Simulation summary

IrPt2Zn5 in I4/mmm by r²SCAN -> colour parameter L* 82, CIE a* 0.00, CIELAB b* 9, C* 9
Nb12NiAl3 in Pmmm by r²SCAN -> formation energy -0.19 eV atom⁻¹
KPbTiCl6 in Cc by r2SCAN+U+rVV10 -> V_zz(Ti) 7.15 ×10²¹ V/m², η of the EFG at Ti 0.18, absolute value of eQV_zz/h at the titanium nucleus 42.7 MHz, highest ν_NQR(Ti) 9.12 MHz
Ca2Y in P-3m1 by r²SCAN -> closest Ca–Y contact distance 3.77 angstrom
SrAu4Bi in F-43m by r²SCAN -> dip position in the reflection spectrum 620 nm, dip reflectance 51 %
RbZn2(HPO4)(PO4) in P-1 by r²SCAN -> elastic tensor component C45 0.4 GPa, elastic tensor component C46 -2.1 GPa, elastic tensor component C56 1.8 GPa
Sc4Co2IrCu in R-3m by r²SCAN -> magnetization M 0.00 μ_B/atom
BaPd2Sn2 in C2/m by r²SCAN -> mean atomic volume 25.3 Å³/atom
FrAuO2 in Cmcm by r2SCAN+rVV10 shifted to the HSE06 gap -> static refractive index n(0) 1.91, optical dielectric constant 3.63, refractive index n (λ = 589 nm) 1.96, optical anisotropy Δn in the long-wavelength limit 0.377, birefringence value (Δn) at λ = 589 nm 0.425, Abbe number 24
Y4PdAu3 in Pmm2 by r²SCAN -> width of the hyperbolic region 0.00 eV, mean interband ε″ (800–2500 nm) 41
TiSbS4 in P2/m by r2SCAN+rVV10 -> average Bader volume of Ti 9.0 Å^3, average Bader volume of Sb 16.1 Å^3, average Bader volume of S 26.3 Å^3
Y2GaSb in Cmcm by r2SCAN+rVV10 -> imaginary part of the interband dielectric function at 3 eV 11, imaginary part of the interband dielectric function at 5 eV 10
GdYCu2O2S2 in P4mm by r²SCAN -> antiferromagnetic transition temperature 3.6 K, T_MF 8.6 K, asymptotic Curie temperature -8.3 K, magnon bandwidth 0.64 meV, highest magnon speed 0.26 km/s
Li8SbS6 in R-3 by r²SCAN -> m_h* (ab plane) 14 mₑ, c-axis hole effective mass 15 mₑ
Rb2FeIF6 in I4/mmm by r2SCAN+U shifted to the HSE06 gap -> static refractive index n(0) 1.57, optical dielectric constant 2.48, refractive index n (λ = 589 nm) 1.60, optical anisotropy Δn in the long-wavelength limit 0.140, birefringence value (Δn) at λ = 589 nm 0.161, Abbe number 25
Sr2Ag5Sn3 in Ibam by r²SCAN -> calculated band gap 0.00 eV
K2TlMoF6 in P21/c by HSE -> calculated smallest direct band-gap energy E_g,dir 3.81 eV
TaAu3Zn2 in P4/mmm by r²SCAN -> width of the hyperbolic region 0.00 eV, mean interband ε″ (800–2500 nm) 45
KNaTiF6 in P312 by r²SCAN -> absolute value of eQV_zz/h at the sodium nucleus 1.73 MHz, highest ν_NQR(Na) 0.863 MHz, V_zz(Ti) 0.59 ×10²¹ V/m², η of the EFG at Ti 0.00, absolute value of eQV_zz/h at the titanium nucleus 3.51 MHz, highest ν_NQR(Ti) 0.753 MHz
ordered Ba0.5Ca0.5Ga in Pnma by r²SCAN -> average Bader volume of Ba 33.7 Å^3, average Bader volume of Ca 17.3 Å^3, average Bader volume of Ga 38.7 Å^3
Np2Ni2In in P4/mbm, 237Np Mössbauer spectrum by r²SCAN -> δ_IS (Np, rel. to NpAl2) -9 mm/s
AuScGeS3 in Cmcm by r²SCAN -> conduction-band density-of-states effective mass 1.3 mₑ, effective density of states at the conduction band edge at 300 K 3.7e+19 per cm³, energy offset of the second conduction band from the first 0.00 eV, effective mass of holes 0.36 mₑ, hole DOS effective mass 0.48 mₑ, effective DOS N_v (T = 300 K) 8.2e+18 per cm³
ZrInBi2 in P4/mmm by r2SCAN+rVV10 -> Bi 6s-band center vs. E_F (occupied states) -11.09 eV, Bi 6p electron count per atom (filled states) 3.3, Bi 6p-band center vs. E_F (occupied states) -3.26 eV
NbWIr6 in P4/mmm by r²SCAN -> colour parameter L* 84, CIE a* -1, CIELAB b* -1, C* 1
NiIr3 in Imm2 by r²SCAN -> g(E_F) 0.86 per eV per atom
Hf2Nb2Rh in I4/mmm by r²SCAN -> mean atomic volume 18.3 Å³/atom
Sc2ZrRh3Ge3 in Amm2 by r²SCAN -> ρλ along the worst axis 53.2 ×10⁻¹⁶ Ω m²
HfNiPdAl in P6_3mc by r²SCAN -> intraband plasma frequency 4.49 eV, square root of the mean-square Fermi velocity 4.46 ×10⁵ m/s, product of electrical resistivity ρ and carrier mean free path λ 11.9 ×10⁻¹⁶ Ω m², lowest plasma frequency ω_p 3.66 eV, largest principal value of ω_p 4.86 eV, electrical resistivity times electron mean free path (ρ·λ) for transport along the best axis 10.2 ×10⁻¹⁶ Ω m²
RbTl4Cl5 in Immm by r2SCAN+rVV10 -> hole effective mass along the b axis 0.46 mₑ, hole effective mass along the a axis 0.71 mₑ, c-axis hole effective mass 12 mₑ
C8H6F3IO6S in P-1 by r2SCAN+rVV10 -> formation energy -0.69 eV atom⁻¹
CrN (chromium nitride) in Immm by r²SCAN -> highest spin moment in any atom-centred sphere 2.33 μB [observed: CrN (orthorhombic antiferromagnetic, Pnma): ordered moment 2.36 μB (for Cr, neutron diffraction)]
La3Ni2Rh2Si4 in Immm by r²SCAN -> real relative permittivity (n² − k²) at 633 nm -0.40, imaginary part of the relative permittivity at 633 nm 14